According to HSE06 hybrid DFT, BiCuO4 (Cmmm, No. 65) has a cell volume per atom of 11.4 A^3/atom.
At the DFT (PBEsol) level, In6P4SbAs (Cm, No. 8) ((010) plane strained biaxially by -3%) (remark: without LO-TO splitting) shows a highest Γ-point phonon frequency of 335 cm-1.
According to DFT (PBEsol), Ag4Cd2InGa (Cmmm, No. 65) has a formation energy from the elements of -0.03 eV atom⁻¹.
At the MACE-MPA-0+D3(BJ) (machine-learned potential) level, magnesium titanate (MgTiO3) (Cmcm, No. 63) shows a GH of 72.86 GPa, a VRH-averaged elastic modulus E of 193.7 GPa, a Poisson's ratio (Hill) of 0.329, a longitudinal sound speed in the polycrystalline material of 8.333 km/s, a polycrystalline transverse sound velocity of 4.203 km/s and a Debye temperature from elastic wave velocities of 658.4 K. In experiments on MgTiO3 (R-3), the Debye temperature is 687 K (from elastic constants, from the density and sound velocities measured by Liebermann). In experiments on MgTiO3 (ilmenite structure, R-3), the longitudinal speed of sound is 8.38 km/s (polycrystal) and the transverse speed of sound is 4.49 km/s (polycrystal).
At the DFT (PBEsol) level, InGa2N2As (Imm2, No. 44) shows a bulk modulus B0 of 91 GPa.
According to r2SCAN meta-GGA, MgYCu2 (P4/mmm, No. 123) has a ρph(300 K) in the ab plane of 19.54 μΩ·cm, a phonon-limited resistivity along the c axis at 300 K of 16.05 μΩ·cm, an electron-phonon mass enhancement parameter λ of 0.512 and an electron MFP at 300 K of 6.162 nm.
According to optB88-vdW, Hf2RuPd (Fm-3m, No. 225) has a lowest ω_opt(Γ) (< 0 if imaginary) of 107.8 cm-1.
At the r2SCAN+rVV10 level, LiLuOS (P4/nmm, No. 129) shows a cell volume per atom of 14.9 A^3/atom.
At the r2SCAN meta-GGA level, LaPtSbO6 (P312) (-1.6% biaxial strain in the (0001) plane) shows a strain energy per atom of 5.854 meV/atom and an average in-plane normal stress (+ tensile, − compressive) of -4.223 GPa.
According to DFT (PBEsol), Y3Pt2CuAl3 (P-62m, No. 189) has an electron-phonon resistivity at 300 K of 27.4 μΩ·cm.
At the PET-OMAD-S (machine-learned potential) level, Pt2CuZn (I4/mmm, No. 139) (remark: without LO-TO splitting) shows a highest Γ-point phonon frequency of 219 cm-1.
According to PET-OMAD-S (machine-learned potential), ScAgTiS4 (Imma, No. 74) has a formation energy from the elements of -1.31 eV atom⁻¹.
According to HSEsol, RaAg2Cl6 (Immm, No. 71) (remark: doubtful: it relaxed to a cell whose proportions differ from the given one's by over 8%) has a cell volume per atom of 26.9 A^3/atom.
According to PET-MAD-S 1.6 (machine-learned potential), Al2Ga4PAs5 (Pmm2, No. 25) has a polycrystalline transverse sound velocity of 3.015 km/s and a Debye temperature from elastic wave velocities of 353.3 K.
At the r2SCAN+D3(BJ) level, SiS2 (Pna21) shows a cell volume per atom of 21.3 A^3/atom. As measured, SiS2 (I-42d) has a volume of 21.34 Å³/atom (diffraction).
At the DFT (PBEsol) level, Ag2GaInS4 (I-4, No. 82) shows a C33 of 80.05 GPa, a C44 of 24.42 GPa, a Poisson's ratio (Hill) of 0.374, a longitudinal sound speed in the polycrystalline material of 4.340 km/s, a polycrystalline transverse sound velocity of 1.950 km/s and a Debye temperature from elastic wave velocities of 232.4 K.